Calculations on CuVO4 [C2/c] with r2SCANh yield a calculated VBM–CBM gap of 1.6 eV. With HSE06, we obtain for MoO3 [Fdd2] a calculated VBM–CBM gap of 4.4 eV. In experiments on MoO3 (orthorhombic alpha-MoO3, Pnma), the band gap is 3.2 eV. Calculations on Nb8SnO21 [P2/c] with HSE06 yield a calculated VBM–CBM gap of 2.5 eV. With HSE06, we obtain for ZnLi2Na2TeO6 [Fddd] a calculated VBM–CBM gap of 4.0 eV. Calculations on RhAgS2 [P63/mmc] with r2SCAN+rVV10 yield a calculated VBM–CBM gap of 0.9 eV. With HSE06, we obtain for W2O9B2 [R-3c] a calculated VBM–CBM gap of 3.3 eV. With an optimally tuned hybrid with spin-orbit coupling, we obtain for CuSrSbS3 [Pmn21] a calculated VBM–CBM gap of 2.3 eV. With r²SCAN, we obtain for SiC [Pnma] a calculated VBM–CBM gap of 2.7 eV. Measurements on SiC (4H) find a band gap of 3.2 eV (approximate value).